Calculated properties

ordered Hf0.25Zr0.75O2 in P-4m2 by DFT-PBEsol (remark: without LO-TO splitting) => highest zone-center phonon frequency 651 cm⁻¹
ZrB12 in Fm-3m by DFT-HSE06 (remark: without LO-TO splitting) => highest zone-center phonon frequency 1126 cm⁻¹ [expt.: highest zone-centre phonon 1090 cm⁻¹ (single crystal, polarised Raman scattering)]